{"formula": "Ga2 In2 S3 Se1", "sg": "P3m1", "case": "at 4.5 GPa", "xc": "TASK", "calculated direct band gap [eV]": 2.192}
{"formula": "Ba2Mg2SeS3", "sg": "Pmm2", "case": "+1% uniaxial strain along [001]", "xc": "DD-r²SCANH", "calculated direct band gap [eV]": 3.765}
{"formula": "monoclinic ZrO2", "sg": "P2_1/c", "case": "at 5 GPa", "xc": "TM", "calculated direct band gap [eV]": 4.133, "measured": "ZrO2 (monoclinic, P21/c) at ambient pressure: smallest direct gap = 5.3 eV (electron energy loss spectroscopy)"}
{"formula": "Ba2SrCdS4", "sg": "P2/m", "xc": "GW (G0W0@r²SCAN)", "calculated direct band gap [eV]": 3.209}
{"formula": "Ag3 P1 S4", "sg": "Pmn2_1", "case": "+0.5% biaxial strain in the (100) plane", "xc": "evGW0@r²SCAN", "calculated direct band gap [eV]": 2.170, "measured": "unstrained Ag3 P1 S4 (Pmn21): optical gap = 2.43 eV (at room temperature, by diffuse reflectance)"}
{"formula": "O1 Se1 Zr1", "sg": "P4/nmm", "case": "on the lattice of ZrOS", "xc": "HSE06", "calculated direct band gap [eV]": 1.012}
{"formula": "rhombohedral MoS2", "case": "+3% uniaxial strain along [0001]", "xc": "DSH", "calculated direct band gap [eV]": 2.212}
{"formula": "Ag1 Rb1 Se1", "sg": "P4/nmm", "xc": "r²SCANh", "calculated direct band gap [eV]": 1.498}
{"formula": "ordered Ge0.75Si0.25", "sg": "P-4m2", "case": "at 2 GPa", "xc": "GLLB-SC", "calculated direct band gap [eV]": 0.881}
{"formula": "Cu1 Fr5 O2 Te1", "sg": "P4/mmm", "xc": "N12-SX", "calculated direct band gap [eV]": 1.526}
{"formula": "H2 Rb2 Se1", "sg": "C2/c", "case": "on the lattice of Rb2H2Te", "xc": "PBEsol", "calculated direct band gap [eV]": 2.769}
{"formula": "In2 N7 Sc3 Y2", "sg": "R3m", "case": "-1.5% biaxial strain in the (0001) plane", "xc": "DD-PBE0", "calculated direct band gap [eV]": 1.907}
{"formula": "B2 Ga1 N2 P1", "sg": "I-4m2", "xc": "M08-HX", "calculated direct band gap [eV]": 4.629}
{"formula": "rhombohedral WS2", "case": "at 3 GPa", "xc": "HSE06+D3(BJ)", "calculated direct band gap [eV]": 2.458, "measured": "WS2 (3R, R3m) at ambient pressure: smallest direct gap = 2.06 eV (77 K, A exciton transition energy, exciton binding not added)"}
{"formula": "Cd3 S1 Se2 Te1 Zn1", "sg": "Cm", "case": "+1% uniaxial strain along [010]", "xc": "TASK", "calculated direct band gap [eV]": 1.838}
{"formula": "ZnHfN2", "sg": "I41/amd", "xc": "MS0", "calculated direct band gap [eV]": 1.976}